Computed values

monoclinic LiTeF$_{5}$ in #9 by r2SCAN shifted to the HSE06 gap → n$_{∞}$ 1.52, ε$_{∞}$ 2.30, RI at 589 nm 1.53, double refraction at long wavelengths 0.087, birefringence at a wavelength of 589 nm 0.093, Abbe's number 48
trigonal Cs$_{3}$CuCd$_{2}$Cl$_{9}$ in #164 by r2SCAN+rVV10 → formation energy from the elements -1.71 eV per atom
Ba2(OH)2IBr in P3m1 by HSE06 → calculated smallest direct gap 4.75 eV, calculated band gap including spin-orbit coupling 4.40 eV, calculated min. direct gap (incl. SOC) 4.40 eV
tetragonal Mg$_{3}$Pt$_{2}$Au in #123 by r2SCAN → L* value 87, CIELAB red-green coordinate a* 2, color parameter b* 2, colour coordinate C* (CIELAB) 3
C7H12N4O5 in P21 by r2SCAN+rVV10 → effective electron mass in the a direction 27 m_0, b-axis electron effective mass 28 m_0
Ag2MgCl6 in P21/c by HSE06 → max abs(m) in Ag atomic spheres 0.38 μB, max abs(m) in Cl atomic spheres 0.13 μB
perovskite neodymium scandate by HSE06 (remark: 4f levels left out) → calculated bandgap energy 6.15 eV [observed: NdScO3 (Pnma): band gap = 5.52 eV (film, ellipsometry)]
monoclinic La$_{3}$Au$_{4}$Zn$_{7}$ in #12 by r2SCAN → interband ε$_{2}$ at 0.5 eV 104, interband ε$_{2}$ at 0.75 eV 68, interband ε$_{2}$ at 1 eV 49, interband ε$_{2}$ at 1.25 eV 33, interband ε$_{2}$ at 1.5 eV 26, interband ε$_{2}$ at 2 eV 19